Computed values

crystal; symmetry; system; method; result
BaMn₂O₃ (barium manganese oxide); Immm; -; PBEsol; bulk modulus 115 GPa
Ag₂MoBr₆ (silver molybdenum bromide); R3̄; -; r2SCAN+rVV10; "max. atomic moment 1.78 Bohr magnetons; saturation magnetic polarisation Js 0.10 T; energetic preference for ferromagnetism over the lowest-lying alternative ordering 34 meV per magnetic atom"
LiAg₇Cr₈Hf₈S₃₂; Fmm2; (110) face; r²SCAN; IP 5.56 eV
Mg₂VO₃ (magnesium vanadium oxide); I4/mmm; -; HSE06; "calculated direct band gap 3.71 eV; calculated density 4.28 g/cm^3; decomposition energy (negative if stable) 12 meV/atom"
hcp Fe; P63/mmc; interstitial O; r²SCAN; "Eb of one added O atom 3.01 eV; effective volume of one added oxygen atom 9.1 Å³; net spin moment change of the simulation cell after inserting one oxygen atom 0.75 Bohr magnetons"
intermetallic Y₂CuIn₈; P4/mmm; (112) face; r²SCAN; E_surf 0.68 J m⁻²
ordered RhIn₀.₅Ga₀.₅; P4/mmm; -; r²SCAN; E_form -0.62 eV per atom
RbCd₂Cl₅ (rubidium cadmium chloride); Cmcm; -; a hybrid's calculation of manganese's light (HSE06 ΔSCF on r2SCAN+U's structure, scaled to measurement); Mn²⁺ emission energy 1.824 eV